First-principles data

Crystal, Symmetry, Case, measured, Method, Remark, Result
BaHfS3, R-3, (01-12) face, -, DFT-r2SCAN, -, surface energy 0.38 J/m2
Ni6SiO8, Fm-3m, temperature: 300, -, DFT-HSE06, -, share of the heat-carrying phonons' scattering that is by four-phonon collisions at 300 K by the Boltzmann equation in HSE06 3.8 %; free path beyond which half of the heat is carried at 300 K by the Boltzmann equation in HSE06 92.5 nm; rise in the lattice thermal conductivity in HSE06 at 300 K with one isotope of each element 1.6 %
Nb2SiS, P-6m2, spin-orbit: if heavy, -, DFT-r2SCAN, -, "resistivity at 300 K of a square wire 8 nm wide in r2SCAN, with any correction for spin-orbit coupling 27.9 μΩ cm"
CsZn2GeP3, Ama2, -, -, DFT-r2SCAN, -, magnetic moment 0.00 μB/atom
YAg3Te3, P-31m, carriers: electrons, -, "PBEsol, with HSE06's band energies", not converged, "electron mobility from full matrix elements, along the best axis 300 cm²/(V s); electron mobility along c, where the crystal is tetragonal, trigonal or hexagonal 300 cm²/(V s); weighted electron mobility, the mobility times the density-of-states mass to the power 3/2 30 cm²/(V s); momentum relaxation time of electrons 35 fs; size of the Seebeck coefficient with 10¹⁸ electrons per cm³, by that model 310 μV/K; electrons' density-of-states mass on HSE06's bands 0.30 mₑ"
In2WN4, Fd-3m, -, -, DFT-r2SCAN, -, volume 12.8 Å³/atom
stannite Cu2CdSnSe4, -, -, volume = 24.26 Å³/atom (diffraction), r2SCAN+rVV10, -, volume 24.2 Å³/atom
MgPa2O6, C2/c, -, -, DFT-HSE06, -, calculated band gap 4.68 eV
LiMo3N4, Pc, -, -, DFT-r2SCAN, -, volume 9.7 Å³/atom
NaDyF4, P1, -, -, DFT-r2SCAN, -, shear modulus 47 GPa; Young's modulus 120 GPa
CaSi2B2O8, P-3, -, -, DFT-r2SCAN, -, formation energy -2.97 eV/atom
BaMgHgSb2, Pnma, temperature: 300, -, r2SCAN+rVV10, -, lattice thermal conductivity along c at 300 K by the Boltzmann equation in r2SCAN 0.38 W/(m K)
K4Pr2Se3S4, P2, -, -, r2SCAN+rVV10, -, bulk modulus 34 GPa
NbGe, Cmcm, -, -, DFT-r2SCAN, -, shear modulus 53 GPa; Young's modulus 144 GPa
Ni2Al3Si, R3m, -, -, DFT-r2SCAN, -, density 4.38 g/cm³; energy above competing phases 49 meV/atom; cohesive energy 4.61 eV/atom; states at Fermi level 0.38 per eV per atom
MnGe3O8, Immm, temperature: 300, -, DFT-r2SCAN, -, share of the heat-carrying phonons' scattering that is by four-phonon collisions at 300 K by the Boltzmann equation in r2SCAN 3.0 %; free path beyond which half of the heat is carried at 300 K by the Boltzmann equation in r2SCAN 77.0 nm; rise in the lattice thermal conductivity in r2SCAN at 300 K with one isotope of each element 4.2 %
Rh12Ag3In14, P-3m1, -, -, DFT-r2SCAN, -, formation energy -0.43 eV/atom
InF3, R-3c, -, formation enthalpy = -1189.9 kJ/mol (298 K), r2SCAN+rVV10, -, formation energy -2.84 eV/atom
Cu2O, C2/m, -, "Cu2O (cubic, Pn-3m): Grüneisen parameter = 0.223 (293 K, from measured expansion, bulk modulus and heat capacity); Cu2O (cuprite, Pn-3m): linear thermal expansion coefficient = 0.93 10⁻⁶/K (313 K)", "a learned potential, quasi-harmonic to first order, on a structure that the potential relaxed and DFT didn't", -, mean linear thermal expansion at 300 K by a learned potential 0.5 10⁻⁶/K; mean linear thermal expansion from 300 to 1000 K by a learned potential 1.8 10⁻⁶/K; mean Grüneisen parameter at 300 K by a learned potential 0.050; thermal pressure coefficient at 300 K by a learned potential 0.13 MPa/K
WOCl4, I4, (310) face, -, r2SCAN+rVV10, -, surface energy 0.14 J/m2
Pt7Ga, Fm-3m, (211) face, -, DFT-r2SCAN, -, surface energy 1.77 J/m2
ZrBeGe, P6_3/mmc, spin-orbit: if heavy, -, DFT-r2SCAN, -, "phonon-limited resistivity at 300 K along the best direction in r2SCAN, with any correction for spin-orbit coupling 16.14 μΩ cm; ratio of the highest to the lowest resistivity by direction in r2SCAN, with any correction for spin-orbit coupling 1.00; phonon-limited resistivity at 77 K by Ziman's formula in r2SCAN, with any correction for spin-orbit coupling 1.68 μΩ cm; rise of the phonon-limited resistivity with temperature at 300 K in r2SCAN, with any correction for spin-orbit coupling 0.411 % per K; Drude lifetime of the electrons at 300 K in r2SCAN, with any correction for spin-orbit coupling 49.8 fs; plasma energy in r2SCAN, with any correction for spin-orbit coupling 2.47 eV"
HfZrCu2, P1, -, -, DFT-r2SCAN, -, formation energy -0.15 eV/atom
Mg2MnAu3Sb3, Imm2, "double counting: fixed, bands: r2scan, kelvin: 600", -, "r2SCAN+DMFT at 600 K with a fixed double counting, paramagnetic, with an assumed rate for phonons", sensitive to the assumed scattering, Seebeck coefficient at 600 K by DMFT 75 μV/K
Cs4SCl2, Cmmm, -, -, DD-r2SCANH with spin-orbit coupling, -, excess of the least direct gap over the band gap by DD-r2SCANH 0.19 eV
Sr2HgSbO6, C2/m, -, -, r2SCAN+rVV10, -, shear modulus 35 GPa; Young's modulus 95 GPa
Y2Be2SiO7, P-42_1m, -, -, DFT-r2SCAN, -, formation energy -3.45 eV/atom
LaRu3IrSb12, R-3, -, -, DFT-r2SCAN, -, density 8.54 g/cm³; energy above competing phases -17 meV/atom; cohesive energy 4.02 eV/atom
Ge2Te3, R-3, -, -, r2SCAN+rVV10, -, "barrier to sliding 2.50 meV/Å²; barrier to sliding, at the harder gap if there are two 2.50 meV/Å²"
NaCu3O2, Ibam, -, -, DFT-r2SCAN, -, shear modulus 22 GPa; Young's modulus 60 GPa
Li3Pb2Lu3Te8, R-3m, -, -, r2SCAN+rVV10, -, formation energy -1.17 eV/atom
ScBO3, R32, -, ScBO3 (R-3c): bulk modulus = 166 GPa (synchrotron powder XRD in a diamond anvil cell at room temperature), DFT-r2SCAN, -, bulk modulus 175 GPa